Computed values

According to DFT (r2SCAN), ZrMoP (Pnma) has a volume of 16 Å³/atom.
At the r²SCAN+U+rVV10 level, beta-K2SO4-type Rb$_2$CoCl$_4$ shows a magnetic moment of 0.0 μB/atom.
At the a learned potential, on a structure that the potential relaxed and DFT didn't level, BaRh$_4$Si$_4$ (I422) shows a volume by a learned potential, on a structure that it relaxed and DFT didn't of 17.35 Å³ per atom, a formation energy by a learned potential, on a structure that it relaxed and DFT didn't of -0.665 eV per atom and an energy above rivals by a learned potential, on a structure that it relaxed and DFT didn't of 189 meV per atom.
According to DFT-PBE, HoVB4 (P6/mmm) has a volume of 10 Å³/atom.
According to hybrid DFT (HSE06), Rb$_2$NdScSe$_4$ (R-3m) (remark: 4f levels left out) has a calculated least direct gap of 3.03 eV.
At the r²SCAN+U level, β-B2O3 (Cmc21) shows a calculated least direct gap of 9.66 eV.
According to a test of r²SCAN+U's magnetic order (no splitting calculated), TlMnF$_3$ (Pm-3m) has a mean altermagnetic splitting in HSE06 of 0.000 eV.
According to r²SCAN+rVV10, LiVF$_3$ (Fddd) has a density of 3.36 g/cm³, an energy above competing phases of 42 meV/atom and a cohesive energy of 4.92 eV/atom.
At the G0W0 from HSE06 level, AgFeS2 (I-42d) shows a least direct gap within one spin by G0W0 from HSE06 of 2.30 eV, a splitting of the conduction edge between the spins by G0W0 from HSE06 of 0.00 eV, a band gap by G0W0 from HSE06 of 2.00 eV and a splitting of the valence edge between the spins by G0W0 from HSE06 of 0.00 eV. In the lab, AgFeS2 (I-42d) shows a band gap of 0.88 eV (nanostructure, optical measurements on nanowire ensembles).
At the r²SCAN+rVV10 level, RbPdSn3 (P63/mmc) shows a density of 6.87 g/cm³, a cohesive energy of 3.36 eV/atom and a states at Fermi level of 0.39 per eV per atom.
According to DFT (r2SCAN), double perovskite NaLaMgWO$_6$ (C2/m) has a density of 6.44 g/cm³, an energy above competing phases of -22 meV/atom and a cohesive energy of 6.08 eV/atom.
According to DFT-PBE, Ta$_4$WB$_4$ (Immm) has a density of 14.73 g/cm³, an energy above competing phases of 19 meV/atom, a cohesive energy of 8.05 eV/atom and a states at Fermi level of 0.24 per eV per atom.
According to r²SCAN+U, Mg$_5$V$_3$O$_8$ (P2) has a magnetic moment of 0.0 μB/atom.
According to DFT (r2SCAN), Eu$_2$Ga$_3$Si (P6/mmm) has a density of 6.52 g/cm³, an energy above competing phases of -18 meV/atom, a cohesive energy of 3.58 eV/atom and a states at Fermi level of 0.62 per eV per atom.
At the HSEsol level, LaCuMgS$_3$ (Cmcm) shows a magnetic moment of 0.0 μB/atom.
At the DFT (r2SCAN) level, EuSiO$_2$(OH)$_2$ (C2) (remark: the magnetic order is undecided) shows a largest atomic moment of 6.78 μB, a magnetisation of 0.90 T and a lead of parallel spins over the best other order of 1 meV per magnetic atom.